Calculated properties

1. tetragonal RuPdGa$_2$ [P4/mmm]: r2SCAN+SOC E$_{form}$ -0.5 eV/atom
2. tetragonal Mg$_2$IrSi$_2$ [P4/mbm]: WC (remark: doubtful: it includes the strain energy of another functional's geometry) E$_{form}$ -0.5 eV/atom
3. Sr3Al2SnGe [Imm2]: hybrid DFT (HSE06) (remark: doubtful: it includes the strain energy of another functional's geometry) E$_{form}$ -0.5 eV/atom
4. α-HGaO$_2$ [Pnma]: r2SCAN+D3(BJ) (remark: doubtful: it includes the strain energy of another functional's geometry) E$_{form}$ -1.8 eV/atom; vs experiment: formation enthalpy -705.1 kJ/mol (powder, from solubility measurements and heat-capacity entropy)
5. triclinic Sn$_3$GeRuP$_4$ [P1]: DFT (r2SCAN) E$_{form}$ -0.2 eV/atom
6. Ti2RhNiSb2 [R3m]: hybrid DFT (HSE06) (remark: doubtful: it includes the strain energy of another functional's geometry) E$_{form}$ -0.8 eV/atom
7. trigonal GaAlSeS [P3m1]: r2SCAN+D3(BJ) E$_{form}$ -0.9 eV/atom
8. monoclinic In$_2$Ga$_4$Te$_3$S$_3$ [Cm]: rVV10 E$_{form}$ -0.5 eV/atom
9. monoclinic Ir$_2$SbAsTe$_2$ [P2$_1$]: MACE-MPA-0 (machine-learned potential) E$_{form}$ -0.4 eV/atom
10. orthorhombic Cd$_2$ZnS$_2$Te [Imm2]: SG4 (remark: doubtful: it includes the strain energy of another functional's geometry) E$_{form}$ -0.5 eV/atom
11. monoclinic Nb$_2$TaW$_6$ [C2/m]: r2SCAN+D3(BJ) (remark: doubtful: it includes the strain energy of another functional's geometry) E$_{form}$ -0.1 eV/atom
12. tetragonal SrZn$_2$Al$_2$ [I4/mmm]: DFT (PBEsol) E$_{form}$ -0.3 eV/atom
13. tetragonal Ca$_2$Zn$_{11}$CuGe$_4$ [I4/mmm]: N12 (remark: doubtful: it includes the strain energy of another functional's geometry) E$_{form}$ -0.2 eV/atom
14. cubic IrSbTe [P2$_1$3]: DFT (PBEsol) E$_{form}$ -0.4 eV/atom
15. rhombohedral Cs$_2$K$_2$CdAs$_2$ [R-3m]: mBEEF E$_{form}$ -0.5 eV/atom
16. MoWPt2 [C2/m]: AM05 (remark: doubtful: it includes the strain energy of another functional's geometry) E$_{form}$ -0.3 eV/atom